DFT results

Within GFN1-xTB (tight binding), AlGa2P3 [P3m1, No. 156] (+2.4% biaxial strain in the (0001) plane) is found to have a cell volume per atom of 22.9 Å^3/atom.

Bi2RuFeO6 [C2/m] (at 1.5 GPa) was studied in GGA-PBEsol, where its cell volume per atom equals 12.0 Å^3/atom.

As measured, Al2O5Si (P-1) has a volume of 9.17 Å³/atom (298 K, diffraction). Within rigid-ion Morse (force field), Al2O5Si [C2/c, No. 15] is found to have a cell volume per atom of 8.5 Å^3/atom.

Within GGA-PBEsol, Al2As2BaSr [Pm, No. 6] is found to have a cell volume per atom of 27.0 Å^3/atom.

HfZrTi2N4 [Pmm2] was studied in MACE-MPA-0 (machine-learned potential), where its cell volume per atom equals 10.7 Å^3/atom.

Within r²SCAN+D3(BJ), I2MoP2W [Pmc2_1, No. 26] (-4.5% biaxial strain in the (010) plane) is found to have a cell volume per atom of 20.8 Å^3/atom.

HfMo2O8V [P-4m2, No. 115] was studied in GGA-PBEsol (remark: doubtful), where its cell volume per atom equals 11.5 Å^3/atom.

Na6S5O [P3] was studied in GGA-PBEsol, where its cell volume per atom equals 21.5 Å^3/atom.

Within AM05, Pt3PdGeSi3 [Pm] is found to have a cell volume per atom of 15.0 Å^3/atom.

Within GFN1-xTB (tight binding), AlGaIn2N4 [P3m1, No. 156] (+1.5% biaxial strain in the (11-20) plane) is found to have a cell volume per atom of 15.2 Å^3/atom.

Within rVV10, MoSSe [P-6m2, No. 187] is found to have a cell volume per atom of 19.9 Å^3/atom.

Experiment gives Bi2O3 (Pccn) a volume of 17.62 Å³/atom (293 K, diffraction). Within GGA-PBEsol, ε-Bi2O3 is found to have a cell volume per atom of 17.5 Å^3/atom.

Measurements on unstrained O2Ti (P42/mnm) find a volume of 10.39 Å³/atom (300 K, diffraction). Within GGA-PBEsol, rutile (O2Ti) (-0.75% biaxial strain in the (001) plane) is found to have a cell volume per atom of 10.2 Å^3/atom.

AlGa5P6 [Cm, No. 8] (-1% biaxial strain in the (001) plane) was studied in PET-OMAD-S+D3(BJ) (machine-learned potential), where its cell volume per atom equals 19.3 Å^3/atom.

Measurements on unstrained AlN (P63mc) find a volume of 10.43 Å³/atom (diffraction). Within GGA-PBEsol, wurtzite AlN [P6_3mc, No. 186] (+1.2% uniaxial strain along [0001]) is found to have a cell volume per atom of 10.5 Å^3/atom.

Within PET-OMAD-S (machine-learned potential), In3AlNSb3 [Pmm2] is found to have a cell volume per atom of 27.3 Å^3/atom.

Within MACE-MPA-0 (machine-learned potential), antifluorite GeMg2 [Fm-3m, No. 225] is found to have a cell volume per atom of 21.7 Å^3/atom.

Within rigid-ion Morse (force field), ilmenite-type MgO3Sn [R-3, No. 148] (at 3 GPa) is found to have a cell volume per atom of 11.2 Å^3/atom.

Experiment gives In (I4/mmm) a volume of 26.14 Å³/atom (diffraction). In [R-3m, No. 166] was studied in GGA-PBE, where its cell volume per atom equals 27.6 Å^3/atom.

HfSi3O8 [Cmmm] was studied in rSCAN, where its cell volume per atom equals 8.9 Å^3/atom.

As measured, AlO3Sc (Pnma) has a volume of 9.30 Å³/atom (293 K, diffraction). Within GGA-PBE, AlO3Sc [Cm, No. 8] is found to have a cell volume per atom of 11.1 Å^3/atom.

Within PET-OMat-S (machine-learned potential), C5CrHf2Ti2 [R-3m, No. 166] (+2% biaxial strain in the (0001) plane) is found to have a cell volume per atom of 11.1 Å^3/atom.

Within r²SCAN+D3(BJ)-ATM, Li5NCl2 [R-3m] (-0.75% uniaxial strain along [1-100]) is found to have a cell volume per atom of 13.1 Å^3/atom.

In experiments on unstrained BiFO (P4/nmm), the volume is 14.57 Å³/atom (diffraction). Within GGA-PBEsol, BiFO [R-3m, No. 166] (-2.4% biaxial strain in the (0001) plane) is found to have a cell volume per atom of 14.9 Å^3/atom.